compound & space group & case & method & remark & result & observed \\
\hline
γ-molybdenum monocarbide & - & - & DFT (PBEsol) & - & resistivity from phonons at 300 K (in the basal plane) 7.229 μΩ cm; resistivity from phonons at 300 K (along c) 8.676 μΩ cm; electron-phonon coupling constant λ 0.174; electrons' mean free path at 300 K 23.25 nm & MoC (hexagonal): resistivity 50 μΩ cm; MoC (phase not stated): electron–phonon coupling constant 0.67 \\
D022 titanium trialuminide & - & - & DFT (r2SCAN) & - & resistivity from phonons at 300 K (in the basal plane) 9.276 μΩ cm; resistivity from phonons at 300 K (along c) 10.11 μΩ cm; electron-phonon coupling constant λ 0.169; electrons' mean free path at 300 K 15.99 nm & TiAl3 (I4/mmm): resistivity 20 μΩ cm (film, approximate value) \\
fcc copper & - & -2.4% biaxial strain in the (001) plane & DFT (PBEsol) & - & resistivity from phonons at 300 K (in the basal plane) 1.627 μΩ cm; resistivity from phonons at 300 K (along c) 1.613 μΩ cm; electron-phonon coupling constant λ 0.117; electrons' mean free path at 300 K 41.15 nm & unstrained Cu (Fm-3m): resistivity 1.67 μΩ cm (293 K, bulk), resistivity 1.678 μΩ cm (polycrystal, 293 K, handbook value), electron–phonon coupling constant 0.13 (average over Fermi surface) \\
L11 PtCu & R-3m & at 5 GPa & DFT (PBEsol) & - & resistivity from phonons at 300 K (in the basal plane) 2.514 μΩ cm; resistivity from phonons at 300 K (along c) 4.551 μΩ cm; electron-phonon coupling constant λ 0.137; electrons' mean free path at 300 K 30.21 nm & - \\
elemental barium & Im-3m & -2.4% uniaxial strain along [111] & DFT (r2SCAN) & - & resistivity from phonons at 300 K (in the basal plane) 24.04 μΩ cm; resistivity from phonons at 300 K (along c) 26.26 μΩ cm; electron-phonon coupling constant λ 0.224; electrons' mean free path at 300 K 13.44 nm & unstrained Ba (Im-3m): resistivity 34 μΩ cm (298 K), resistivity 36 μΩ cm (293 K) \\
body-centered cubic elemental tantalum & - & +1.5% biaxial strain in the (001) plane & DFT (PBEsol) & doubtful & resistivity from phonons at 300 K (in the basal plane) 13.73 μΩ cm; electron-phonon coupling constant λ 0.974 & unstrained Ta (Im-3m): resistivity 12.2 μΩ cm (single crystal, 273 K, dc potential probes), electron–phonon coupling constant 0.67 (by McMillan's formula, inverted McMillan formula from Tc and the Debye temperature) \\
NiAs-type PtSn & - & - & DFT (PBEsol) & - & resistivity from phonons at 300 K (in the basal plane) 6.181 μΩ cm; resistivity from phonons at 300 K (along c) 14.21 μΩ cm; electron-phonon coupling constant λ 0.350; electrons' mean free path at 300 K 14.14 nm & - \\
Ag & Fm-3m & +1.5% biaxial strain in the (001) plane & DFT (r2SCAN) & doubtful: the k-mesh, or the interpolation on it, may be too coarse & resistivity from phonons at 300 K (in the basal plane) 1.811 μΩ cm; resistivity from phonons at 300 K (along c) 1.798 μΩ cm; electron-phonon coupling constant λ 0.142; electrons' mean free path at 300 K 48.69 nm & unstrained Ag (Fm-3m): resistivity 1.61 μΩ cm (298 K, high purity), electron–phonon coupling constant 0.13 (recommended thermodynamic lambda); unstrained Ag (fcc, Fm-3m): resistivity 1.6 μΩ cm (293 K) \\
C1 Hf1 Ti1 & R3m & - & DFT (r2SCAN) & - & resistivity from phonons at 300 K (in the basal plane) 28.26 μΩ cm; resistivity from phonons at 300 K (along c) 52.78 μΩ cm; electron-phonon coupling constant λ 0.441; electrons' mean free path at 300 K 4.319 nm & - \\
γ-titanium monoaluminide & - & - & DFT (PBEsol) & - & resistivity from phonons at 300 K (in the basal plane) 16.73 μΩ cm; resistivity from phonons at 300 K (along c) 31.45 μΩ cm; electron-phonon coupling constant λ 0.439; electrons' mean free path at 300 K 5.096 nm & TiAl (phase not stated): resistivity 48.5 μΩ cm (fused sample) \\
SrIn2 & P63/mmc & - & DFT (PBEsol) & doubtful & resistivity from phonons at 300 K (in the basal plane) 27.13 μΩ cm; resistivity from phonons at 300 K (along c) 63.74 μΩ cm; electron-phonon coupling constant λ 0.123; electrons' mean free path at 300 K 22.98 nm & - \\
Al2 Ni1 & P-3m1 & - & DFT (PBEsol) & - & resistivity from phonons at 300 K (in the basal plane) 7.227 μΩ cm; resistivity from phonons at 300 K (along c) 7.038 μΩ cm; electron-phonon coupling constant λ 0.267; electrons' mean free path at 300 K 14.55 nm & - \\
hexagonal close-packed osmium & - & +1.6% biaxial strain in the (0001) plane, other dimensions held & DFT (PBEsol) & - & resistivity from phonons at 300 K (in the basal plane) 9.922 μΩ cm; resistivity from phonons at 300 K (along c) 6.058 μΩ cm; electron-phonon coupling constant λ 0.452; electrons' mean free path at 300 K 7.552 nm & unstrained Os (P63/mmc): resistivity 8.1 μΩ cm (polycrystal, 273 K, handbook value), electron–phonon coupling constant 0.39 (by McMillan's formula, from Tc and Debye temperature, mu* = 0.13); unstrained Os (hexagonal, P63/mmc): resistivity 9.5 μΩ cm (298 K) \\
Ir3 Mo1 & P6_3/mmc & - & DFT (PBEsol) & - & resistivity from phonons at 300 K (in the basal plane) 13.72 μΩ cm; resistivity from phonons at 300 K (along c) 13.57 μΩ cm; electron-phonon coupling constant λ 0.365; electrons' mean free path at 300 K 7.774 nm & - \\
Si4 Ta1 W1 & P4/mmm & - & DFT (PBEsol) & - & resistivity from phonons at 300 K (in the basal plane) 11.11 μΩ cm; resistivity from phonons at 300 K (along c) 39.41 μΩ cm; electron-phonon coupling constant λ 0.181; electrons' mean free path at 300 K 15.87 nm & - \\
N2 Nb1 Ti1 & P-6m2 & on the lattice of TiMoN2 & DFT (r2SCAN) & - & resistivity from phonons at 300 K (in the basal plane) 40.06 μΩ cm; resistivity from phonons at 300 K (along c) 74.35 μΩ cm; electron-phonon coupling constant λ 0.616; electrons' mean free path at 300 K 3.283 nm & - \\
hexagonal rhenium diboride & - & - & DFT (r2SCAN) & - & resistivity from phonons at 300 K (in the basal plane) 12.68 μΩ cm; resistivity from phonons at 300 K (along c) 2.980 μΩ cm; electron-phonon coupling constant λ 0.230; electrons' mean free path at 300 K 17.68 nm & - \\
rock-salt scandium monoarsenide & - & +2% biaxial strain in the (001) plane, other dimensions held & DFT (r2SCAN) & - & resistivity from phonons at 300 K (in the basal plane) 22.90 μΩ cm; resistivity from phonons at 300 K (along c) 20.34 μΩ cm; electron-phonon coupling constant λ 0.104; electrons' mean free path at 300 K 28.00 nm & unstrained ScAs (Fm-3m): resistivity 219 μΩ cm (powder, 300 K, four-lead) \\
Mo1 Ru3 & Pm-3m & - & DFT (r2SCAN) & - & resistivity from phonons at 300 K (in the basal plane) 11.55 μΩ cm; resistivity from phonons at 300 K (along c) 11.52 μΩ cm; electron-phonon coupling constant λ 0.803; electrons' mean free path at 300 K 6.438 nm & - \\
TaN & P-62m & at 9 GPa & DFT (PBEsol) & - & resistivity from phonons at 300 K (in the basal plane) 9.724 μΩ cm; resistivity from phonons at 300 K (along c) 9.977 μΩ cm; electron-phonon coupling constant λ 0.108; electrons' mean free path at 300 K 36.38 nm & TaN (ε, P-62m) at ambient pressure: resistivity 128 μΩ cm \\
ordered W0.25Mo0.75 & P4/mmm & - & DFT (PBEsol) & - & resistivity from phonons at 300 K (in the basal plane) 6.031 μΩ cm; resistivity from phonons at 300 K (along c) 6.484 μΩ cm; electron-phonon coupling constant λ 0.383; electrons' mean free path at 300 K 12.39 nm & - \\
NiAs-type nickel monoantimonide & - & - & DFT (PBEsol) & - & resistivity from phonons at 300 K (in the basal plane) 8.099 μΩ cm; resistivity from phonons at 300 K (along c) 10.52 μΩ cm; electron-phonon coupling constant λ 0.288; electrons' mean free path at 300 K 11.99 nm & - \\
WNbCSi & P3m1 & - & DFT (PBEsol) & doubtful & resistivity from phonons at 300 K (in the basal plane) 83.52 μΩ cm; resistivity from phonons at 300 K (along c) 61.80 μΩ cm; electron-phonon coupling constant λ 0.894; electrons' mean free path at 300 K 1.743 nm & - \\
rock-salt columbium carbide & Fm-3m & +3% biaxial strain in the (001) plane & DFT (PBEsol) & - & resistivity from phonons at 300 K (in the basal plane) 34.57 μΩ cm; resistivity from phonons at 300 K (along c) 20.56 μΩ cm; electron-phonon coupling constant λ 1.149; electrons' mean free path at 300 K 2.731 nm & unstrained NbC (Fm-3m): resistivity 19 μΩ cm, electron–phonon coupling constant 0.61; unstrained NbC (cubic, Fm-3m): resistivity 51 μΩ cm \\
Ag2 Al1 Ti1 & P4mm & on the lattice of TiCu2Al & DFT (r2SCAN) & - & resistivity from phonons at 300 K (in the basal plane) 12.57 μΩ cm; resistivity from phonons at 300 K (along c) 16.07 μΩ cm; electron-phonon coupling constant λ 0.339; electrons' mean free path at 300 K 8.924 nm & - \\
rock-salt LaS & Fm-3m & +3% biaxial strain in the (001) plane, other dimensions held & DFT (r2SCAN) & - & resistivity from phonons at 300 K (in the basal plane) 26.67 μΩ cm; resistivity from phonons at 300 K (along c) 21.69 μΩ cm; electron-phonon coupling constant λ 0.520; electrons' mean free path at 300 K 4.978 nm & unstrained LaS (Fm-3m): resistivity 25 μΩ cm (295 K); unstrained LaS (NaCl type, Fm-3m): resistivity 30 μΩ cm \\
hcp hafnium metal & P6_3/mmc & +2% biaxial strain in the (0001) plane & DFT (r2SCAN) & - & resistivity from phonons at 300 K (in the basal plane) 29.90 μΩ cm; resistivity from phonons at 300 K (along c) 30.06 μΩ cm; electron-phonon coupling constant λ 0.425; electrons' mean free path at 300 K 4.915 nm & unstrained Hf (P63/mmc): electron–phonon coupling constant 0.34 (by McMillan's formula, from Tc and Debye temperature, mu* = 0.13); unstrained Hf (hexagonal, P63/mmc): resistivity 32 μΩ cm (single crystal, in the basal plane, 273 K), resistivity 32.7 μΩ cm (single crystal, along c, 273 K) \\
hexagonal close-packed calcium metal & - & started as hcp & DFT (PBEsol) & doubtful & resistivity from phonons at 300 K (in the basal plane) 9.569 μΩ cm; electron-phonon coupling constant λ 0.077 & Ca (Fm-3m): resistivity 3.45 μΩ cm (given as electrical conductivity) \\
AlB2-type tantalum diboride & P6/mmm & - & DFT (PBEsol) & doubtful & resistivity from phonons at 300 K (in the basal plane) 9.599 μΩ cm; resistivity from phonons at 300 K (along c) 9.451 μΩ cm; electron-phonon coupling constant λ 0.864 & resistivity 33 μΩ cm (298 K), resistivity 14 μΩ cm (298 K, probably sintered sample) \\
tantalum monophosphide & P6_3/mmc & - & DFT (PBEsol) & - & resistivity from phonons at 300 K (in the basal plane) 29.25 μΩ cm; resistivity from phonons at 300 K (along c) 26.03 μΩ cm; electrons' mean free path at 300 K 8.500 nm & TaP (I41md): resistivity 77.98 μΩ cm (single crystal, in the basal plane, 300 K, dc transport in a PPMS) \\
Rb & Im-3m & +0.8% biaxial strain in the (111) plane & DFT (r2SCAN) & - & resistivity from phonons at 300 K (in the basal plane) 5.434 μΩ cm; resistivity from phonons at 300 K (along c) 5.255 μΩ cm; electron-phonon coupling constant λ 0.103; electrons' mean free path at 300 K 49.85 nm & unstrained Rb (Im-3m): resistivity 12.8 μΩ cm (293 K); unstrained Rb (bcc, Im-3m): resistivity 13.1 μΩ cm (298 K) \\
hcp elemental magnesium & P6_3/mmc & - & DFT (r2SCAN) & - & resistivity from phonons at 300 K (in the basal plane) 4.403 μΩ cm; resistivity from phonons at 300 K (along c) 3.714 μΩ cm; electron-phonon coupling constant λ 0.230; electrons' mean free path at 300 K 26.90 nm & resistivity 4.5 μΩ cm (hexagonal, single crystal, in the basal plane, 298 K), resistivity 3.94 μΩ cm (single crystal, along c, 300 K), electron–phonon coupling constant 0.28 (point-contact (transport-like) lambda, free-electron model, point-contact spectroscopy) \\